Simulation summary

ZrTi7N8 in Fm-3m by r2SCAN → zero point swelling 0.74 % of volume, volume at 300 K 9.94 Å³/atom, density at 300 K 5.62 g/cm³, static bulk modulus 287 GPa, bulk modulus at 0 K 280 GPa, bulk modulus at 300 K 276 GPa
Mn-Pt compound Mn3Pt in P-4m2, #115 by r2SCAN → zero point swelling 0.48 % of volume, volume at 300 K 14.76 Å³/atom, density at 300 K 10.12 g/cm³, static bulk modulus 122 GPa, bulk modulus at 0 K 120 GPa, bulk modulus at 300 K 117 GPa [experimental value: Mn3Pt (Pm-3m): volume 14.08 Å³/atom (diffraction), bulk modulus 111 GPa]
Hf5Te4 (hafnium telluride) in I4/m, #87 by r2SCAN → zero point swelling 0.27 % of volume, volume at 300 K 24.47 Å³/atom, density at 300 K 10.58 g/cm³, static bulk modulus 83 GPa, bulk modulus at 0 K 82 GPa, bulk modulus at 300 K 80 GPa
Hf5Si3 (hafnium silicide) in P6_3/mcm, #193 by r2SCAN → zero point swelling 0.32 % of volume, volume at 300 K 18.48 Å³/atom, density at 300 K 10.97 g/cm³, static bulk modulus 146 GPa, bulk modulus at 0 K 145 GPa, bulk modulus at 300 K 143 GPa [experimental value: density 10.8 g/cm³ (D8_8 hexagonal, calculated from lattice constants)]
MoP in P-6m2 by r2SCAN → zero point swelling 0.41 % of volume, volume at 300 K 14.52 Å³/atom, density at 300 K 7.26 g/cm³, static bulk modulus 225 GPa, bulk modulus at 0 K 221 GPa, bulk modulus at 300 K 219 GPa [experimental value: volume 14.35 Å³/atom (diffraction), density 7.34 g/cm³ (hexagonal, 298 K), bulk modulus 213 GPa (WC-type hexagonal, powder, 300 K, high-pressure synchrotron XRD)]
Ni in Fm-3m by r2SCAN → zero point swelling 0.55 % of volume, volume at 300 K 10.64 Å³/atom, density at 300 K 9.16 g/cm³, static bulk modulus 218 GPa, bulk modulus at 0 K 213 GPa, bulk modulus at 300 K 208 GPa [experimental value: volume 10.94 Å³/atom (293 K, diffraction), density 8.9 g/cm³ (cubic, 293 K), bulk modulus 190 GPa (polycrystal, 300 K)]
ZrTiN2 in R-3m by r2SCAN → zero point swelling 0.67 % of volume, volume at 300 K 10.90 Å³/atom, density at 300 K 6.37 g/cm³, static bulk modulus 268 GPa, bulk modulus at 0 K 262 GPa, bulk modulus at 300 K 258 GPa
cobalt digermanide in Cmce, #64 by r2SCAN → zero point swelling 0.54 % of volume, volume at 300 K 14.30 Å³/atom, density at 300 K 7.90 g/cm³, static bulk modulus 143 GPa, bulk modulus at 0 K 140 GPa, bulk modulus at 300 K 136 GPa [experimental value: CoGe2 (face-centered orthorhombic): density 7.5 g/cm³]
MnP-type PtGe in Pnma by r2SCAN → zero point swelling 0.34 % of volume, volume at 300 K 16.61 Å³/atom, density at 300 K 13.38 g/cm³, static bulk modulus 159 GPa, bulk modulus at 0 K 156 GPa, bulk modulus at 300 K 150 GPa [experimental value: volume 16.08 Å³/atom (diffraction)]
WC-type MoN in P-6m2 by r2SCAN → zero point swelling 0.61 % of volume, volume at 300 K 10.18 Å³/atom, density at 300 K 8.97 g/cm³, static bulk modulus 366 GPa, bulk modulus at 0 K 358 GPa, bulk modulus at 300 K 352 GPa [experimental value: MoN (P63mc): volume 10.01 Å³/atom (diffraction); MoN (hexagonal): density 9.18 g/cm³ (theoretical density); MoN (δ, hexagonal): bulk modulus 345 GPa]
GeV4S8 in F-43m by r2SCAN → zero point swelling 0.69 % of volume, volume at 300 K 18.31 Å³/atom, density at 300 K 3.72 g/cm³, static bulk modulus 63 GPa, bulk modulus at 0 K 62 GPa, bulk modulus at 300 K 61 GPa [experimental value: density 3.932 g/cm³ (cubic, calculated from X-ray cell), bulk modulus 105 GPa (give or take 4, at room temperature, by x-ray diffraction under pressure, on a powder)]
Cu3Al in Pmmn by r2SCAN → zero point swelling 0.63 % of volume, volume at 300 K 12.22 Å³/atom, density at 300 K 7.39 g/cm³, static bulk modulus 151 GPa, bulk modulus at 0 K 148 GPa, bulk modulus at 300 K 142 GPa